Computed values

Formula, Symmetry, Case, Method, Remark, Average volume per atom [A^3/atom], experimental value
La3 Mg1 O1, "Pm-3m, No. 221", -, DFT-r2SCAN, -, 27, -
Hf1 P4 Zr3, "P3m1, No. 156", -, DFT-PBEsol, -, 18, -
BaLaTi2N5, P4/mmm, -, LAK, -, 15, -
sodium hexachloropalladate(IV), "R-3, No. 148", -, vdW-DF-cx, -, 23, -
epsilon-molybdenum trioxide, -, -1.5% uniaxial deformation along [100], rev-vdW-DF2, -, 13, "unstrained MoO3 (Pnma): volume = 12.68 Å³/atom (293 K, diffraction)"
O9 Pb1 Sn2 Sr3, "P-3m1, No. 164", -, MACE-MPA-0 (machine-learned potential), -, 15, -
Ba2 Bi2 O5, "Ima2, No. 46", -, PET-OMat-S (machine-learned potential), -, 20, -
Cu3 Pt1, "Pmm2, No. 25", -1% uniaxial deformation along [010], PET-OMat-S (machine-learned potential), -, 13, -
Pt2 Se3 Te3 W1, "Cm, No. 8", at a pressure of 4 GPa, rVV10, -, 23, -
gupeiite (triiron silicide), -, -2.4% uniaxial deformation along [001], DFT-PBEsol, -, 10, unstrained Fe3Si (Fm-3m): volume = 11.24 Å³/atom (diffraction)
In1 Nb3 Ru4, "R-3m, No. 166", "(0001) biaxial strain, ε = +0.75%", HSE12s, -, 16, -
Co3 Ga2, "P4/mmm, No. 123", -, MACE-MPA-0 (machine-learned potential), -, 12, -
As2 B1 In3 N2, "Pmm2, No. 25", -, DFT-r2SCAN, -, 18, -
C1 Ge1 Si6 Sn4, "P1, No. 1", "(010) biaxial strain, ε = -1%", DFT (LDA), -, 21, -
Co1 Ni5 Si6, "Pmm2, No. 25", -, DFT-r2SCAN, -, 11, -
Pd7 V1, "I4/mmm, No. 139", "(110) biaxial strain, ε = +3%", GFN1-xTB (tight binding), -, 15, -
Cu2 In1 Y2, "P4/mbm, No. 127", -, DFT-r2SCAN, -, 21, -
Cu3 Ni3 Sn2, "Pmmm, No. 47", -, DFT-PBEsol, -, 13, -
RuCoPtPd, Pmmm, -, PET-OMat-S (machine-learned potential), -, 14, -
InSiO, R-3m, -, PBEsol+D3, -, 16, -
In2Al3AsP4, R3m, +0.8% biaxial strain in the (0001) plane, DFT-HSE06, -, 23, -
Ag2 Al7 Y3, "R-3m, No. 166", -, DFT-PBEsol, -, 19, -
tetragonal strontium zirconate, "I4/mcm, No. 140", at a pressure of 3 GPa, DFT-r2SCAN, -, 14, SrZrO3 (Pnma) at ambient pressure: volume = 13.79 Å³/atom (diffraction)
Lu1 Sc1 Se2, "P-3m1, No. 164", -, DFT-PBEsol, -, 21, -
PuGe2, P6/mmm, -, DFT (LDA), not the ground state, 20, PuGe2 (I41/amd): volume = 19.36 Å³/atom (diffraction)
Co21NiPt2, Immm, at 3 GPa, DFT-r2SCAN, -, 11, -
DyAgCu4, F-43m, -, PET-OMat-S (machine-learned potential), -, 15, -
Co1 Ni1 Zr2, "Amm2, No. 38", -3% uniaxial deformation along [001], DFT-r2SCAN, -, 16, -
Mn1 Se4 Te1 Zn4, "I-4, No. 82", -, DFT-PBEsol, -, 24, -
Ca1 Mg1, "Pm-3m, No. 221", -, HSE12+SOC, -, 32, -
delafossite AgScO2, -, -, PBEsol+U, -, 14, -
strontium aluminum niobate, "P4/mmm, No. 123", -, DFT-HSE06, -, 12, -